Calculated properties

vdW-DF-cx gives a sheet of At [Cmce] (4 layers) a computed smallest direct gap of 0.898 eV. HSEsol gives ordered Sn0.75Ge0.25O2 [Immm] a computed smallest direct gap of 2.837 eV. HSE predicts that the (100) surface plane of CsRbOsO4 [I-4] (6.6 Å thick) has a computed smallest direct gap of 2.588 eV. HSE predicts that the (100) surface of Sr2TiPtO6 [I4/m] (11.0 Å film) has a computed smallest direct gap of 2.169 eV. evGW0@r2SCAN gives BaCaPb [P4/nmm] a computed smallest direct gap of 0.911 eV. r²SCAN predicts that the (010) surface plane of PbCdSn2Te4 [C2/m] (4.4 Å thick) has a computed smallest direct gap of 1.215 eV. HSE06+D3 predicts that a nanosheet of GaBNP [C2/m] (2-layer) has a computed smallest direct gap of 3.130 eV. HSE06@PBE predicts that the (11-20) surface plane of wurtzite aluminum arsenide (10.0 Å thick) has a computed smallest direct gap of 2.532 eV. In experiments on bulk AlAs (F-43m), the smallest direct gap is 3.1 eV (0 K, at zone centre). GGA-PBEsol predicts that LaSeO3F [P21/m] has a computed smallest direct gap of 4.233 eV. GGA-PBEsol predicts that La3CuO6 [P2/m] has a computed smallest direct gap of 1.077 eV. LDA gives a nanosheet of Zr2Pt3Se10 [C2/m] (2-layer) a computed smallest direct gap of 0.560 eV. GGA-PBEsol gives the (11-20) surface of InAlSbAs [P3m1] (17.3 Å film) a computed smallest direct gap of 0.560 eV. vdW-DF3-opt2 predicts that the (11-20) surface plane of Zn4SSe2Te [R3m] (4.0 Å thick) has a computed smallest direct gap of 2.343 eV. LDA predicts that Ga2Al2NP3 [Cm] has a computed smallest direct gap of 0.365 eV. HSE predicts that the (110) surface plane of BaAs2Te2Se6 [P-1] (4.3 Å thick) has a computed smallest direct gap of 1.842 eV. HSE12s gives the (11-20) surface of CsSnSb [P63mc] (4.5 Å film) a computed smallest direct gap of 1.264 eV. GGA-PBEsol gives CsLiSnCl6 [P312] a computed smallest direct gap of 3.084 eV. r²SCAN gives the (010) surface of Na5InO4 [Pmmn] (15.2 Å film) a computed smallest direct gap of 1.908 eV. HSEsol predicts that the (010) surface plane of PbCd2ZnSe4 [Cm] (10.6 Å thick) has a computed smallest direct gap of 1.753 eV. HSE predicts that the (100) surface of CsNaPo [P4/nmm] (8.0 Å film) has a computed smallest direct gap of 1.893 eV. GGA-PBEsol predicts that the (010) surface of Bi2InS4Cl [C2/m] (5.8 Å film) has a computed smallest direct gap of 1.223 eV. HISS+SOC predicts that the (11-20) surface plane of InSbSnS [R3m] (4.8 Å thick) has a computed smallest direct gap of 2.010 eV. HISS predicts that the (100) surface of CsAuS [Cmcm] (10.4 Å film) (remark: doubtful: the k-mesh, or the interpolation on it, may be too coarse) has a computed smallest direct gap of 3.056 eV. LDA predicts that the (10-10) surface plane of NaICl2 [P63/mmc] (3.8 Å thick) has a computed smallest direct gap of 1.776 eV. LDA gives a nanosheet of PtPd3Se8 [C2/m] (1L) a computed smallest direct gap of 1.043 eV. HSE predicts that the (010) surface of MgZn3O4 [P21/m] (6.0 Å film) has a computed smallest direct gap of 2.037 eV. Experimentally, Mg0.25Zn0.75O (alloy, wurtzite, P63mc) has a band gap of 3.8 eV (film, 300 K, optical absorption). SCAN+rVV10 gives a slab cut parallel to the (100) plane of AgBS2 (≈13-Å-thick layer with the outermost S substituted by O, indices in the ordered crystal's lattice basis) a computed smallest direct gap of 1.813 eV. HSE predicts that a slab cut parallel to the (110) plane of CdSiSb2 (≈9-Å-thick layer with the outermost Sb substituted by P, indices in the ordered crystal's lattice basis) has a computed smallest direct gap of 1.066 eV. optB86b-vdW predicts that PtAgO2 [C2/m] (remark: doubtful: the gap is so narrow that the bands may be crossed or inverted) has a computed smallest direct gap of 0.721 eV. HSE06@PBE predicts that a nanosheet of Ge2Sb2Se5 [P-3m1] (2-layer) has a computed smallest direct gap of 0.547 eV. LDA predicts that the (11-20) surface plane of copper indium sulfide [R3m] (5.8 Å thick) has a computed smallest direct gap of 0.178 eV. Measurements on bulk CuInS2 (chalcopyrite, I-42d) find a band gap of 1.5 eV. HSE gives the (100) surface of AgBO2 [C2/c] (8.7 Å film) a computed smallest direct gap of 2.699 eV.